Simulation summary

At the HSE03+SOC level, a KRhTe2(10-10) slab (P-3m1, trigonal) (d_slab = 14.1 Å) (remark: doubtful: it includes the strain energy of another functional's geometry) shows a surface energy of 0.38 J/m^2. At the DFT-HSE06 level, a CdGaSbSe(11-20) slab (R3m, rhombohedral) (d_slab = 19.4 Å) shows a ⟨d_NN⟩ of 2.554 angstrom, a slab thickness between the outermost nuclei of 17.97 angstrom and a minimum nearest-neighbour distance of 2.394 angstrom. At the r2SCAN+D3(BJ) level, Sn3S2Se4 (C2/m, monoclinic) (remark: doubtful) shows an electron effective mass m* of 0.36 m_e. According to DFT-HSE06, Ti_Sc (site 1 of 3) in Sc3ZrGe2C2 (P3m1, trigonal) (1-in-12 replacement) has an average DOS within approximately ±0.4 eV of the Fermi level of 0.201 states/eV per atom. At the PET-OMat-S (machine-learned potential) level, YCu3P2 (P-3m1) shows an elastic modulus C11 of 207.8 GPa, an elastic modulus C12 of 95.59 GPa, an elastic modulus C13 of 70.15 GPa, an elastic modulus C33 of 147.5 GPa and an elastic modulus C44 of 18.86 GPa. As measured, SrTa2O6 (Pnma) has a volume of 13.12 Å³/atom (diffraction). At the r2SCAN+D3(BJ)-ATM level, SrTa2O6 (P-31m) shows a volume of 14.3 Å3/atom. At the r2SCAN+D3(BJ) level, an ilmenite-type ZnGeO3(10-11) slab (R-3, rhombohedral) (d_slab = 4.1 Å) shows a CBM depth below vacuum of 3.87 eV. According to mBEEF, a (010) film of CaZrO3 (about 10 Å thick (on the ordered crystal's own axes), with Zn for the outermost Ca) has an ionization potential (IP) of 6.42 eV. According to DFT-PBEsol, the (11-20) surface of SrHOI (P63mc) (6.3 Å film) has a surface energy of 0.34 J/m^2. According to PBEsol+D3(BJ), the (010) surface of Ag2ClBr (Fmm2) (11.8 Å film) has a CBM depth below vacuum of 4.39 eV. According to DFT-PBEsol, Pt_Pd in Sr2PdAuIn4 (Amm2, orthorhombic) (1-in-4 replacement) has an energy of substitution of -0.24 eV. According to DFT (LDA), Ti_Cu⁰ in Ti4CuAl (P4/mmm, tetragonal) (24-atom supercell) has an average DOS within approximately ±0.4 eV of the Fermi level of 1.094 states/eV per atom. According to HISS, a NbWMo2(100) slab (Immm, orthorhombic) (d_slab = 11.1 Å) (remark: doubtful: it includes the strain energy of another functional's geometry) has a surface energy of 3.98 J/m^2. At the TASK level, Ta_Mo (site 3 of 3) in a sheet of W2Mo3Se10 (Ta doping level: 16.7%) shows an electron work function of 5.32 eV. According to DFT-r2SCAN, Hg_Te⁰ (next to 1 Cd and 3 Hg) in CdHgSeTe (P3m1, trigonal) (32-atom supercell) has an avg. 1NN radial relaxation around the defect (+ outward, − inward) of -0.038 angstrom and a largest displacement of a host atom of 1.606 angstrom. According to DFT-PBEsol, a Mn2TiSe4(010) slab (Cm, monoclinic) (d_slab = 5.2 Å) has an electron work function of 5.24 eV. According to DFT-PBEsol, Li6Sn2SiF18 (P3) has a formation enthalpy of -2.88 eV per atom. According to rVV10, Al_Sn in SnSe5 (C2/m, monoclinic) (1-in-6 replacement) has an energy of substitution of -0.61 eV. At the DFT-HSE06 level, Sc3CuZn2CdSi2 (Amm2, orthorhombic) (remark: doubtful: it includes the strain energy of another functional's geometry) shows a formation enthalpy of -0.57 eV per atom. According to rev-vdW-DF2, MgGaAlSe3Te (P1, triclinic) has a volume of 27.1 Å3/atom. At the PBE0-1/3 level, LiLa2AuO2Se2 (P-4m2, tetragonal) shows a computed maximum gap around the Fermi energy of 3.436 eV and a computed highest occupied to lowest unoccupied eigenvalue gap of 3.436 eV. According to DFT-PBEsol, LiMgN (F-43m, cubic) has a formation enthalpy of -0.70 eV per atom. According to DFT-HSE06, V_Zr⁰ in K2Ag2ZrS4 (C2, monoclinic) (36-atom supercell) (remark: doubtful) has a total spin moment per cell of 4 μB. According to DFT-HSE06, Se_O in CaAu2O4 (I41/a, tetragonal) (1-in-16 replacement) has a computed maximum gap around the Fermi energy of 2.756 eV and a computed highest occupied to lowest unoccupied eigenvalue gap of 2.756 eV. According to DFT-r2SCAN, scheelite-type RbO4I (remark: doubtful: two programs disagree under PBEsol) has a formation enthalpy of -0.86 eV per atom. According to DFT-r2SCAN, a Mg2AgGaS4(100) slab (I-42m, tetragonal) (d_slab = 11.4 Å) has a computed band gap of 1.90 eV. According to DFT-PBEsol, HfMnIrRh (F-43m, cubic) has an average DOS within approximately ±0.2 eV of the Fermi level of 0.334 states/eV per atom, a mean Fermi speed of 3.877 10⁵ m/s, a spin polarisation of the electronic states near the Fermi level of -41.94 %, a Hill shear modulus of 68.12 GPa, a modulus of elasticity (Hill average) of 184.4 GPa and an elastic modulus C11 of 253.4 GPa. At the DFT-r2SCAN level, a TiVO4(001) slab (C2/m, monoclinic) (d_slab = 18.5 Å) shows a max. atomic spin moment m_s of 0.773 μB. According to DFT-PBEsol, CaAuZn2 (P21/m, monoclinic) has an average DOS within approximately ±0.4 eV of the Fermi level of 0.495 states/eV per atom. According to vdW-DF3-opt2, Zr5TiIr2 (P-4m2) (remark: doubtful: it includes the strain energy of another functional's geometry) has a formation enthalpy of -0.46 eV per atom. Experiment gives WAlO4 (C2/m) a density of 7.69 g/cm³ (single crystal). At the DFT-r2SCAN level, WAlO4 (P21/c, monoclinic) shows a cell parameter a of 5.387 angstrom, a b-axis lattice constant of 4.516 angstrom, a c-axis lattice parameter of 5.487 angstrom, a theoretical density of 7.526 g/cm3, a ⟨d_NN⟩ of 1.909 angstrom and a β (conventional cell) of 114.7 deg. At the DFT (LDA) level, a Ta3Mo2Fe(101) slab (P4/mmm, tetragonal) (d_slab = 9.0 Å) (remark: doubtful: it includes the strain energy of another functional's geometry) shows a surface energy of 3.56 J/m^2.